Within DFT (PBE), Heusler Ni2MnSn is found to have a volume of 13.9 Å³ per atom. Experimentally, it has a volume of 13.91 Å³/atom (diffraction).
Within DFT (PBEsol), a sheet of Sn2Ge2P2IBr (-0.75% biaxial strain in its plane) (remark: doubtful) is found to have an ionization energy of 5.18 eV.
the tungsten vanadium sulfide WVS4 (P-6m2) (+3% shear strain between [0001] and [11-20]) was studied in DFT (PBEsol), where its calculated band gap equals 0.00 eV.
Within DFT (r2SCAN), the strontium calcium oxide SrCaO2 (R-3m) (at 2 GPa) is found to have a volume of 15.2 Å³ per atom.